Calculated properties

rhombohedral ordered Ge$_{0.875}$Si$_{0.125}$ (R3m) by r²SCAN → lattice constant a 3.990 Å, lattice constant c 39.03 Å
monoclinic ordered Ge$_{0.25}$Si$_{0.75}$O$_2$ (P2/m) by PBEsol → lattice constant a 4.248 Å, lattice constant b 2.730 Å, lattice constant c 8.520 Å
monoclinic AlCdGaS$_4$ (P2), substitutional mercury impurity at the cadmium site (HgCd) (site 2 of 2), 1 in 4 by PBE → lattice constant a 5.636 Å, lattice constant b 10.31 Å, lattice constant c 5.642 Å, mean distance from the doped site to its 4 nearest neighbours 2.591 Å, change in volume per atom 0.064 %
NbSiAs (P4/nmm) by PBEsol → lattice constant a 3.475 Å, lattice constant c 7.876 Å, density 6.840 g/cm³, mean distance to the nearest neighbour 2.595 Å, shortest distance between two atoms 2.457 Å; vs experimental value: a = 3.491, c = 7.899 Å (diffraction)
monoclinic HfSi$_4$TiZr$_2$ (Pm), substitutional molybdenum impurity at the zirconium site (MoZr) (site 1 of 2), 1 in 8 by PBE → lattice constant a 5.214 Å, lattice constant b 3.749 Å, lattice constant c 6.831 Å, mean distance from the doped site to its 7 nearest neighbours 2.660 Å, change in volume per atom -1.541 %
21R-SiC (R3m), N substituting for C (site 6 of 7), 14.3% N by PBEsol → lattice constant a 3.078 Å, lattice constant c 52.33 Å, mean distance from the doped site to its 4 nearest neighbours 1.871 Å, change in volume per atom -1.030 %
Ge2SiN4 (P21/m), C substituting for N (site 3 of 4), 1 in 16 by PBE → lattice constant a 7.986 Å, lattice constant b 3.062 Å, lattice constant c 7.977 Å, mean distance from the doped site to its 3 nearest neighbours 1.864 Å, change in volume per atom 1.145 %
rhombohedral ordered Sn$_{0.2}$Si$_{0.8}$C (R3m), substitutional gallium impurity at the silicon site (GaSi) (site 2 of 4), 1 in 12 by PBE → lattice constant a 3.201 Å, lattice constant c 39.75 Å, change in volume per atom 1.012 %